DFT results

Within DFT (r2SCAN), B2 YbZn (Pm-3m) is found to have a phonon-limited resistivity at 300 K along the most conductive direction (r2SCAN) of 11.65 uOhm cm, a ρ$_{max}$/ρ$_{min}$ over crystal directions in r2SCAN of 1, a r2SCAN electron-phonon resistivity at 77 K in the Ziman approximation of 2.33 uOhm cm, a r2SCAN relative temperature coefficient of the electron-phonon resistivity, d(ln ρ)/dT, at 300 K of 0.35 % per K, an electron momentum relaxation time at 300 K (Drude model) of 21.5 fs and a ħω_p (r²SCAN) of 4.42 eV.
half-Heusler SnInLi (F$\bar{4}$3m, No. 216) was studied in DFT (r2SCAN), where its −ε$_{1}$/ε$_{2}$ at 250 nm equals 1.49, its reflectance at 250 nm equals 69 %, its daylight transmittance at a film thickness of 10 nm equals 20 % and its polarization contrast in reflectance at 250 nm equals 0 points.
Within hybrid DFT (HSE06), NH$_{4}$GaF$_{4}$ (I$\bar{4}$c2, No. 120) is found to have a calculated band gap of 8.0 eV.
Within DFT (r2SCAN), CsBr$_{2}$Cl (Pnma, No. 62) is found to have a high-frequency dielectric constant ε$_{∞}$ (r2SCAN) of 3.33.
Na2C2O4 (Fddd) was studied in hybrid DFT (HSE06), where its calculated E$_{g}$ (direct) equals 5.36 eV.
Within r²SCAN+rVV10, In$_{2}$LaI$_{5}$ (Imm2, No. 44) is found to have a magnetic moment of 0.0 μB per atom.
Rb$_{3}$NbO$_{8}$ (I$\bar{4}$2m, No. 121) was studied in DFT (r2SCAN), where its high-frequency dielectric constant ε$_{∞}$ (r2SCAN) equals 2.67.
Within r²SCAN+rVV10, NbTeI (R3m, No. 160) is found to have a ΔE$_{f}$ of -0.6 eV atom⁻¹.
Within PBEsol, Reuss's bound at 300 K, NiFe$_{3}$LiP$_{12}$ (R$\bar{3}$, No. 148) is found to have a Reuss-averaged bulk modulus at 300 K (PBEsol) of 153.9 GPa.
LuTeCl (Pmmn, No. 59) was studied in vdW-DF3-opt2, where its density ρ equals 6.05 g/cm³ and its energy relative to competing phases equals 40 meV atom⁻¹.
Within DD-RSH-CAM with spin-orbit coupling, Hg$_{3}$Tl$_{2}$S$_{4}$ (C2/c, No. 15) is found to have a calculated band gap of 2.4 eV. In the lab, Hg3Tl2S4 (C2/c) shows an optical gap of 2.05 eV (at an unstated temperature).
Li2LaAg (Cmcm) was studied in DFT (r2SCAN), where its maximum zone-center phonon frequency without the nonanalytic correction equals 333 cm-1, its frequency of the lowest-lying optical mode equals 42 cm-1 and its La vibrational wavenumber (in phase with its own images) equals 76 cm-1.
CsSb3Te2 (Cm) was studied in r²SCAN+rVV10, where its mean atomic volume equals 36 Å³ per atom.
Rh$_{3}$H$_{8}$ (I4/mmm, No. 139) was studied in anisotropic Eliashberg theory in r²SCAN, where its anisotropic Migdal–Eliashberg critical temperature T$_{c}$ calculated with r²SCAN equals 0.1 K.
Bi$_{2}$Se$_{3}$ (C2/m, No. 12) was studied in r²SCAN+rVV10, where its frequency of the lowest-lying optical mode equals 30 cm-1 and its top of the phonon spectrum at Γ with the LO–TO correction applied equals 192 cm-1.
AlLiSiS$_{4}$ (C2, No. 5) was studied in r²SCANh, where its magnetic moment equals 0.0 μB per atom.